Formula & Symmetry & Case & Functional & Calculated smallest direct gap [eV] & experiment \\
\hline
α-molybdenum trioxide & Pnma, no. 62 & - & DFT (LDA) & 2.400 & MoO3 (orthorhombic alpha-MoO3, Pnma): smallest direct gap 3.2 eV (nanostructure, diffuse reflectance spectroscopy) \\
tetragonal SnSiO$_4$ & I$\bar{4}$, no. 82 & (100) face, 10.5 Å thick film & DFT-PBE & 2.498 & - \\
orthorhombic zirconium titanate (ZrTiO$_4$) & Pmn2$_1$, no. 31 & (100) face, 5.8 Å thick film & HSE06+D3(BJ) & 5.803 & bulk ZrTiO4 (alloy, Pbcn): band gap 3.65 eV (diffuse reflectance at room temperature) \\
wurtzite SiGe & P63mc & - & HSE06@PBE & 1.070 & - \\